Crystal	Space group	Case	Functional	Remark	Result	experiment
Cu4In4SeS7	Imm2	-	r2SCAN meta-GGA	-	absorption edge at α = 10 μm⁻¹ 1.849 eV; reflectance at 589 nm 25.93 %; refractive index at a wavelength of 589 nm 2.908; Im(ñ) at 589 nm 0.658; refractive index at a wavelength of 193 nm 1.956; Im(ñ) at 193 nm 1.949	-
Ti5Pt3	P-4m2	-	r2SCAN meta-GGA	-	a-axis lattice constant 4.961 Å; c 5.065 Å	-
SnSi4C2Ge3	Imm2	(100) surface plane, film 5.2 angstroms in thickness	DFT (PBEsol)	-	electronic density of states near the Fermi level (within about 0.2 eV) 0.364 states/eV per atom	-
HfTiNi2	P21/m	-	DFT (PBEsol)	-	heat of formation -0.5 eV per atom	-
NaGeP	P3m1	point defect Ge_P[0], supercell size: 72 atoms, reference: pure elements	BEEF-vdW	doubtful: it includes the strain energy of another functional's geometry	energy of formation 1.3 eV	-
Ti3MoN2	C2/m	(100) surface, 12.7 Å film	HISS	doubtful: it includes the strain energy of another functional's geometry	surface formation energy 1.8 J m⁻²	-
NbW3Se6Te2	P3m1	-	MS-B86bl	-	electronic density of states near the Fermi level (within about 0.4 eV) 0.259 states/eV per atom	-
Pd5CuGa6	C2/m	point defect Cu_Pd[0] (site 3 of 3), periodic cell with 36 atoms	r²SCAN+SOC	doubtful: the average over energy may be far from the value at the Fermi level itself, and can even change the other way	electronic density of states near the Fermi level (within about 0.4 eV) 0.278 states/eV per atom	-
Ta2Se3	P21/m	-	DFT (PBEsol)	-	cell volume per atom 19 A^3/atom	-
TiS	P63/mmc	(11-20) surface plane, film 14.4 angstroms in thickness	HSE06 hybrid DFT	doubtful: it includes the strain energy of another functional's geometry	surface formation energy 1.2 J m⁻²	-
FeCoPt4Ni2	I4/mmm	-	DFT (PBEsol)	-	bulk modulus K 245 GPa	-
TiTa3Mo4	P4/mmm	point defect Hf_Ta (site 2 of 3), substituted fraction x = 1/12	r2SCAN meta-GGA	-	energy of substitution 0.6 eV	-
ScNi	Pm-3m	(110) surface, 4.4 Å film	r2SCAN meta-GGA	-	surface formation energy 1.3 J m⁻²	-
Al4Zr2C5	R-3m	point defect As_Al (site 2 of 2), substituted fraction x = 1/12	r2SCAN meta-GGA	-	a-axis lattice constant 3.334 Å; c 41.19 Å; mean dopant-site bond length (CN = 4) 1.991 Å; relative change in volume per atom -0.115 %	-
Ta2WMo2Si3	C2/c	point defect Ti_Ta, substituted fraction x = 1/8	r²SCAN+SOC	doubtful: it includes the strain energy of another functional's geometry	energy of substitution -0.5 eV	-
CoTi2Se4	-	slab cut parallel to the (110) plane, thickness ≈ 10 Å, S substituted for the outermost Se	optPBE-vdW	-	net magnetization 0.1 μB per atom	-
K2MnI5	I4mm	-	SevenNet-l3i5 (machine-learned potential)	-	wavenumber of the lowest-lying optical phonon at the Brillouin zone centre (negative if imaginary) -28.21 1/cm	-
Rb2P3	Fmmm	point defect F_i[0], periodic cell with 30 atoms	r²SCAN+D3(BJ)	-	theoretical largest gap near EF 1.087 eV; theoretical HOMO-LUMO energy gap ΔEHL 0.000 eV	-
Sc3Zn2Ga	P4/mmm	-	r²SCAN+SOC	-	electronic density of states near the Fermi level (within about 0.2 eV) 0.701 states/eV per atom	-
thortveitite-type Ca2As2O7	C2/m	point defect Sn_As, substituted fraction x = 1/6	r²SCAN+D3(BJ)	-	theoretical largest gap near EF 3.110 eV; theoretical HOMO-LUMO energy gap ΔEHL 0.851 eV	-
Cd2Hg2SeTe3	Amm2	-	CAM-B3LYP	-	theoretical largest gap near EF 2.620 eV; theoretical HOMO-LUMO energy gap ΔEHL 2.620 eV	-
Ba5SrMg4	P4/mmm	Y substituting for Ba (4-fold site), 1 in 20	vdW-DF2	-	electronic density of states near the Fermi level (within about 0.4 eV) 1.137 states/eV per atom	-
ScZrRuFe	F-43m	(110) surface plane, film 8.9 angstroms in thickness	HSE06 hybrid DFT	-	theoretical electronic band gap 0.0 eV	-
InAl4P5	I-4m2	Cd substituting for In, 1 in 5	r2SCAN meta-GGA	-	a-axis lattice constant 3.916 Å; c 28.02 Å; mean dopant-site bond length (CN = 4) 2.532 Å; relative change in volume per atom -0.069 %	-
Hg3Zn2Te5	R3m	(11-20) surface plane, film 9.0 angstroms in thickness	r²SCAN+D4	-	conduction band minimum below the vacuum level 3.9 eV	-
In3Al2NP4	Cm	point defect V_In[0] (next to 4 P), periodic cell with 30 atoms	r2SCAN meta-GGA	-	total spin moment per cell 1 μ_B; maximum local spin moment 0.307 μ_B	-
HfZrCS	P-6m2	-	SOGGA	-	electronic density of states near the Fermi level (within about 0.4 eV) 0.216 states/eV per atom	-
Al2SSe2	I41md	neutral Al vacancy, 30-atom cell, from the pure elements	r²SCAN+D4	-	energy of formation 4.1 eV	-
LuO2	C2/m	(010) surface plane, film 7.1 angstroms in thickness	HSE06 hybrid DFT	-	theoretical smallest valence-to-conduction band gap at the same k-point 3.878 eV	-
MnRuCoGa	F-43m	-	HISS	-	electronic density of states near the Fermi level (within about 0.2 eV) 0.497 states/eV per atom; spin polarization near the Fermi level -14.11 %; maximum local spin moment 3.983 μ_B	-
Ta2V2Cr7WMo4	I-42m	-	r2SCAN meta-GGA	-	crystal density 10.49 g/cm3; avg. NN distance rNN 2.596 Å; a-axis lattice constant 6.041 Å; c 12.11 Å; average nearest-neighbor distance around W (CN = 8) 2.625 Å; average nearest-neighbor distance around Cr (CN = 8) 2.617 Å	-
wolframite-type MgMoO4	P2/c	-	HISS	-	theoretical smallest valence-to-conduction band gap at the same k-point 4.822 eV	MgMoO4 (C2/m): band gap 4.97 eV (single crystal, optical absorption edge)